Calculated properties

At the HSE06@PBE level, the phenacite-type germanium nitride(0001) surface (film 7.8 angstroms in thickness) shows a theoretical VBM–CBM gap of 1.77 eV.
According to revPBE, the orthorhombic ordered PbZr0.5Ti0.5O3(010) surface (space group Amm2) (film 16.0 angstroms in thickness) has a theoretical VBM–CBM gap of 2.55 eV.
In experiments on bulk MgSe (zincblende, F-43m), the band gap is 4.0 eV. According to rSCAN, the (110) surface of zinc-blende MgSe (space group F-43m) (8.4 Å film) has a theoretical VBM–CBM gap of 3.35 eV.
At the HSEsol level, a (110) film of SnO2 (about 7 Å thick, with Zr for the outermost Sn) shows a theoretical VBM–CBM gap of 3.31 eV.
Measurements on bulk BiSbSe2Te (alloy, R-3m) find a band gap of 0.16 eV (300 K, onset of infrared transmittance). According to r²SCAN+D4, a 2D slab of rhombohedral BiSbSe2Te (space group R3m) (thickness 1 layer) has a theoretical VBM–CBM gap of 1.19 eV.
According to DFT-r2SCAN, hexagonal HfGa (space group P-6m2) has a theoretical VBM–CBM gap of 0.00 eV.
According to DFT-HSE06, Hf2TiSiO8 (space group I-4m2) has a theoretical VBM–CBM gap of 5.55 eV.
Experiment gives LaRu3Si2 (phase not stated) a band gap of 0 eV (a metal, no gap). At the RPBE level, hexagonal LaRu3Si2 (space group P6/mmm) shows a theoretical VBM–CBM gap of 0.00 eV.
Measurements on Si0.5Ge0.5 (alloy, amorphous) find an optical gap of 1.43 eV (film, hydrogenated a-Si,Ge:H, about 50 at.% Ge, magnetron sputtered, Tauc plot). At the DFT-r2SCAN level, the zinc-blende Si0.5Ge0.5(110) surface (space group F-43m) (5.9 Å slab, dangling bonds saturated with H) shows a theoretical VBM–CBM gap of 1.78 eV.
In the lab, bulk NbC (NaCl type, Fm-3m) shows a band gap of 0 eV (a metal, no gap). At the rev-vdW-DF2 level, the (110) facet of cubic NbC (niobium carbide) (space group F-43m) (film 3.4 angstroms in thickness) shows a theoretical VBM–CBM gap of 0.00 eV.
As measured, PbBi2Te4 (R-3m) has a band gap of 0.23 eV (an indirect gap, at 17 K, by angle-resolved photoemission, on a single crystal). According to r²SCAN+rVV10, a 2D slab of rucklidgeite (PbBi2Te4) (space group R-3m) (2-layer stack) has a theoretical VBM–CBM gap of 0.93 eV.
At the DFT-HSE06 level, tetragonal TiSnO4 (space group I-4m2) shows a theoretical VBM–CBM gap of 3.88 eV.